TiThYKO6 (space group P4/nmm, tetragonal) by r2SCAN+rVV10 → calculated band gap 2.13 eV
V5CoLu6O24 (space group I-4, tetragonal), (001) surface by r2SCAN+U → E_ads(H) on an anion -1.81 eV
Ga3Li7C18 (space group P3m1, trigonal) by r2SCAN+rVV10 → crystal density 2.79 g/cc, energy above the lowest-energy combination of other phases 22 meV per atom, E_coh per atom 5.78 eV per atom, DOS at the Fermi level 0.18 per eV per atom
Pt9WMg2 (space group P4/mmm, tetragonal) by r2SCAN meta-GGA → net spin moment 0.00 μB/atom
AlBe3CuO5 (space group P6_3mc, hexagonal), (10-10) surface by r2SCAN+U (remark: may be polar) → surface energy γ 2.05 J m⁻²
TiGeO4 (space group Cmmm, orthorhombic), (110) surface by r2SCAN meta-GGA → surface energy γ 1.05 J m⁻²
VZr2ScN4 (space group Cmmm, orthorhombic) by r2SCAN meta-GGA → volume 11.3 A^3/atom
Ti4C2O (space group C2/m) by r2SCAN meta-GGA → G 120 GPa, elastic modulus (E) 299 GPa
silver thioaluminate (space group P-4m2, tetragonal) by r2SCAN+rVV10 → volume 20.9 A^3/atom; vs observed: AgAlS2 (P3m1): volume 18.14 Å³/atom (diffraction)
stibnite diantimony trisulfide by r2SCAN+rVV10 → volume 24.7 A^3/atom; vs observed: volume 24.25 Å³/atom (diffraction)
LaBi14TcO8Se16 (space group P4mm) by r2SCAN+rVV10 → crystal density 7.90 g/cc, energy above the lowest-energy combination of other phases 89 meV per atom, E_coh per atom 3.64 eV per atom
LiAsTeO6 (space group P42nm), (100) surface by r2SCAN meta-GGA → surface energy γ 0.92 J m⁻²